Computed values

Crystal  Space group  Case  Method  Remark  Result  observed
ZrWN  P3m1, trigonal  -  SCAN  -  E_f -0.67 eV atom⁻¹  -
MgCuGe2O4  Pm  -  GGA-PBE  doubtful  D(E) averaged from about 0.2 eV below to about 0.2 eV above EF 0.342 states/eV per atom; max. atomic spin moment ms 0.250 Bohr magnetons  -
SiGe3  P3m1  -  SevenNet-l3i5 (machine-learned potential)  -  frequency of the lowest Γ-point optical mode (negative values denote imaginary frequencies) 53.20 cm⁻¹  -
Ta3Ti2WN6  P3  -1.2% biaxial strain in the (0001) plane  CHGNet 0.3.0 (machine-learned potential)  -  average volume per atom 11.0 Å^3/atom  -
NbW2MoSe8  P-6m2, hexagonal  -4.5% biaxial strain in the (0001) plane, other dimensions held  PW91  -  D(E) averaged from about 0.4 eV below to about 0.4 eV above EF 0.256 states/eV per atom  -
magnesium diselenite  C2/c, monoclinic  -  mBJ  -  electron effective mass m* 2.06 m₀  -
Ge2SbScTe5  P3m1, trigonal  -  rev-vdW-DF2  -  E_f -0.41 eV atom⁻¹  -
Ir3Si  Pm-3m, cubic  on the lattice of Ni3Si  GGA-PBE  -  D(E) averaged from about 0.2 eV below to about 0.2 eV above EF 0.687 states/eV per atom; Fermi-surface average of vF 3.925 10⁵ m/s; polycrystalline shear modulus in the Voigt-Reuss-Hill approximation 345.4 GPa; Hill-averaged Young's modulus 923.6 GPa; C11 1225 GPa; C12 803.7 GPa  -
zirconium nitride  P6_3/mmc, hexagonal  started as NiAs type  GGA-PBE  -  D(E) averaged from about 0.4 eV below to about 0.4 eV above EF 0.367 states/eV per atom  -
spinel CuV2S4  -  -  LDA  -  total magnetic moment per atom 0.39 Bohr magnetons per atom  -
magnesium orthotellurate  R-3, rhombohedral  -  GGA-PBEsol  -  average volume per atom 11.1 Å^3/atom  -
ordered Ta0.5Nb0.5N  P-6m2, hexagonal  -  LDA (VWN)  doubtful: it includes the strain energy of another functional's geometry  ΔE relative to the P-62m configuration -0.607 meV atom⁻¹  -
L12 Pd3Fe  Pm-3m, cubic  +1.2% biaxial strain in the (001) plane  MEAM (force field)  -  total energy per atom referenced to zero strain 1.796 meV atom⁻¹; ⟨σ∥⟩ (tension positive) 1.640 GPa  -
Zr2W3N5  R-3m  -  GGA-PBEsol  -  calculated VBM–CBM gap 0.00 eV  -
GeSi2  Cm  -  AM05  -  hole effective mass mh* harmonically averaged over directions 0.179 m₀  -
HfMoSe4  -  isolated sheet, on the lattice of VMoSe4  vdW-DF-cx  -  vacuum work function 5.55 eV  -
ZnNS3  C2/m  -  PBE+D3(BJ)  doubtful  D(E) averaged from about 0.2 eV below to about 0.2 eV above EF 0.146 states/eV per atom  -
Mn2CoNb2O8  C2/c, monoclinic  -  PBE+U  -  max. atomic spin moment ms 4.570 Bohr magnetons  -
VSnSe4  P2/m, monoclinic  -  optB86b-vdW  -  D(E) averaged from about 0.4 eV below to about 0.4 eV above EF 0.560 states/eV per atom; max. atomic spin moment ms 0.924 Bohr magnetons  -
monoclinic hafnium oxide  -  -  HSE06@PBE  -  calculated VBM–CBM gap 5.83 eV  band gap = 5.7 eV (monoclinic)
Ba2Fe3As4  Ibam, orthorhombic  -  GGA-PBE  -  E_f -0.59 eV atom⁻¹  -
ordered Ba0.5Sr0.5ZrO3  Cmcm, orthorhombic  +1.6% biaxial strain in the (001) plane, other dimensions held  GGA-PBE  -  total energy per atom referenced to zero strain 7.696 meV atom⁻¹; ⟨σ∥⟩ (tension positive) 5.240 GPa  -
ordered InTe0.6S0.4  I4/mmm, tetragonal  -  PBE+D4  doubtful: it includes the strain energy of another functional's geometry  E_f -0.44 eV atom⁻¹  -
silver  Fm-3m, cubic  at 6 GPa  SCC-DFTB (tight binding)  -  average volume per atom 18.3 Å^3/atom  Ag (Fm-3m) at ambient pressure: volume = 17.06 Å³/atom (diffraction)